First-principles data

At the MACE-MPA-0 (machine-learned potential) level, GeO12Si4Sn (space group #5) shows a volume of 14 Å³ per atom. At the DFT-PBEsol level, CdCl6Sn2 (space group #162) shows a volume of 27 Å³ per atom. At the rSCAN level, BaSrPt10 (space group P6/mmm) shows a volume of 19 Å³ per atom. According to DFT-PBEsol, Co2NiSi6 (space group P-3m1) has a volume of 13 Å³ per atom. At the DFT-PBEsol level, Ruddlesden-Popper Ba2ZrO4 (space group I4/mmm) shows a volume of 17 Å³ per atom. Measurements on it find a volume of 17.16 Å³/atom (diffraction). According to DFT-r2SCAN, Br12Cd3Cs4Pb (space group #229) has a volume of 36 Å³ per atom. According to DFT-PBEsol, AsNb2P (space group #44) has a volume of 16 Å³ per atom. At the PBE+D3(BJ) level, Bi3SbTe6 (space group #6) shows a volume of 33 Å³ per atom. According to DFT-r2SCAN, O3SrTi (space group #99) has a volume of 12 Å³ per atom. In experiments on O3SrTi (Pm-3m), the volume is 11.91 Å³/atom (diffraction). At the DFT-PBE level, Be5ZnO6 (space group P31m) shows a volume of 8 Å³ per atom. At the DFT-PBEsol level, GaIn3O6 (space group #146) shows a volume of 12 Å³ per atom. According to rev-vdW-DF2, C2O4Pb (space group #2) has a volume of 13 Å³ per atom. At the DFT-PBE level, Ta2TiC3 (space group Immm) shows a volume of 11 Å³ per atom. At the DFT-PBE level, FeNi3O4 (space group #221) (remark: not the ground state) shows a volume of 10 Å³ per atom. At the DFT-PBE level, Si2GeC (space group P63mc) shows a volume of 15 Å³ per atom. According to DFT-PBE, Si3Ge5 (space group P-43m) has a volume of 23 Å³ per atom.